## CdSnS2 in No. 166
WC results
calculated Eg^dir: 0.616 eV

## stishovite (SiO2), +6.75% shear strain between [001] and [110]
non-SCC DFTB (tight binding) results
E_strained − E_unstrained: 30.05 meV/atom
shear stress component: 19.10 GPa

## Li3Cr2Zn3 in P4mm, +0.5% biaxial strain in the (001) plane
DFT-LDA results
net spin moment: 0.95 Bohr magnetons per atom

## ZnCd2CuO4 in No. 6
SevenNet-0 (machine-learned potential) results
wavenumber of the lowest-lying optical phonon at the Brillouin zone centre (negative if imaginary): 54.75 cm-1

## ZnTe in No. 186
PBE+D2 results
calculated energy gap: 1.10 eV
experimental value: ZnTe (phase not stated): band gap = 2.26 eV (300 K, direct; zincblende and wurtzite not distinguished)

## Ag6MgCl8 in No. 225
GGA-PBEsol results
remark: doubtful
ε(0): 10.1

## Al4PAs3 in Pmm2
PET-OMat-S (machine-learned potential) results
bulk modulus B: 71 GPa

## CoPtOSe in No. 160, +0.75% uniaxial strain along [1-100]
GGA-PBE results
remark: doubtful
mean density of states in a window of roughly ±0.2 eV centred on EF: 0.436 states/eV per atom

## SnCSi2S8 in No. 156
r²SCAN results
remark: doubtful: it includes the strain energy of another functional's geometry
formation energy: 0.19 eV/atom

## WNbGeSi3 in No. 38
PW91 results
atomic volume: 14.8 Å³ per atom

## ordered In0.5Ga0.5Se in No. 160
rev-vdW-DF2 results
bulk modulus B: 27 GPa

## NiRh4Fe5 in No. 83
SCAN results
mean density of states in a window of roughly ±0.2 eV centred on EF: 0.858 states/eV per atom
spin polarisation of the electronic states near the Fermi level: -78.12 %
largest atomic spin magnetic moment: 3.394 Bohr magnetons

## Mo2WS4TeSe, sheet, -3% biaxial strain in its plane
LAK results
remark: doubtful
ionisation energy: 4.95 eV

## SnSiO4 in P-3m1
MACE-MPA-0 (machine-learned potential) results
remark: without LO-TO splitting
highest phonon wavenumber at q = 0 (without LO–TO splitting): 1087 cm-1

## PbSnGe2 in No. 160
vdW-DF2 results
remark: without LO-TO splitting
highest phonon wavenumber at q = 0 (without LO–TO splitting): 172 cm-1

## TaLi2AsO6 in No. 148
GGA-PBE results
me*: 0.66 m0

## Ti2SO in No. 44, +1% uniaxial strain along [100]
GGA-PBEsol results
distance from oxygen to the furthest atom in its first coordination sphere: 2.209 Å
mean ε_trans: -0.295 %

## NbWSe4 in P-3m1
r2SCAN+D3(BJ) results
atomic volume: 21.3 Å³ per atom

## Sn3S2Te in No. 164, on the lattice of Pb3S2Te
GGA-PBEsol results
mean density of states in a window of roughly ±0.2 eV centred on EF: 0.015 states/eV per atom

## VTaGe2Si2 in No. 8
WC results
Fermi-level density of states: 0.338 states/eV per atom

## Ni6BSi2 in No. 189
rSCAN results
mean density of states in a window of roughly ±0.2 eV centred on EF: 0.433 states/eV per atom

## Ge7C in No. 146
r²SCAN results
mean density of states in a window of roughly ±0.2 eV centred on EF: 0.168 states/eV per atom

## AgNO2 in No. 44, -1.2% uniaxial strain along [100]
rVV10 results
remark: without LO-TO splitting
highest phonon wavenumber at q = 0 (without LO–TO splitting): 1234 cm-1

## cubic double perovskite MoFeBa2O6
HSE results
remark: doubtful
largest atomic spin magnetic moment: 4.029 Bohr magnetons
experimental value: ordered moment = 4.1 μB (for Fe, 10 K, neutron powder diffraction)